{"formula": "KNa₂P", "sg": "R3m", "xc": "PET-MAD-S 1.6 (machine-learned potential)", "formation energy from the elements [eV/atom]": -0.38}
{"formula": "ScIn2Al", "sg": "P4/mmm", "xc": "rVV10", "formation energy from the elements [eV/atom]": -0.25}
{"formula": "Cu3Au-type Mn₃Pt", "case": "+1.2% uniaxial strain along [110]", "xc": "DFT-HSE06", "density of electronic states g(E) within roughly 0.2 eV on either side of the Fermi level [states/eV per atom]": 0.411, "spin polarisation near the Fermi level [%]": -33.67, "maximum local spin moment [Bohr magnetons]": 4.365, "E_strained − E_unstrained [meV per atom]": 0.395, "stress along the uniaxial loading direction (positive for tension) [GPa]": 0.729, "experimental value": "unstrained Mn3Pt (Pm-3m): ordered moment 3 μB (for Mn, 77 K, neutron powder diffraction)"}
{"formula": "ordered Mg₀.₇₅Hg₀.₂₅Te", "sg": "P4̄3m", "xc": "DFT-r2SCAN", "calculated density [g/cm³]": 4.758, "average distance from each atom to its closest neighbor [angstrom]": 2.804, "lattice parameter a [angstrom]": 6.492, "mean nearest-neighbour (NN) distance of mercury for a coordination number of 4 [angstrom]": 2.855, "mean nearest-neighbour (NN) distance of magnesium for a coordination number of 4 [angstrom]": 2.797}
{"formula": "B1 ZnO", "xc": "GW (G₀W₀@LDA)", "computed bandgap energy [eV]": 2.61, "experimental value": "ZnO (phase not stated): band gap 3.35 eV (bulk literature value)"}
{"formula": "HfSn4S6Se4", "sg": "P3m1", "case": "+0.75% biaxial strain in the (0001) plane", "xc": "DSH", "computed bandgap energy [eV]": 1.30}
{"formula": "Ga₃AlN₂P₂", "sg": "Cm", "case": "+1.5% uniaxial strain along [010]", "xc": "B1WC", "computed bandgap energy [eV]": 1.02}
{"formula": "YRhNi", "sg": "Imma", "xc": "r2SCAN+rVV10", "computed bandgap energy [eV]": 0.00}
{"formula": "CsCdTlF₄", "sg": "I4mm", "xc": "WC", "formation energy from the elements [eV/atom]": -2.16}
{"formula": "ZnSnS3", "sg": "R-3", "xc": "r2SCANh", "computed bandgap energy [eV]": 2.27}
{"formula": "PbB₂ZrSO₅", "sg": "P1", "xc": "DFT (LDA)", "remark": "doubtful", "CBM effective mass [m0]": 1.44}
{"formula": "Fe₂BiSbO₈", "sg": "Immm", "case": "+2.4% uniaxial strain along [100]", "xc": "TASK", "maximum local spin moment [Bohr magnetons]": 4.261}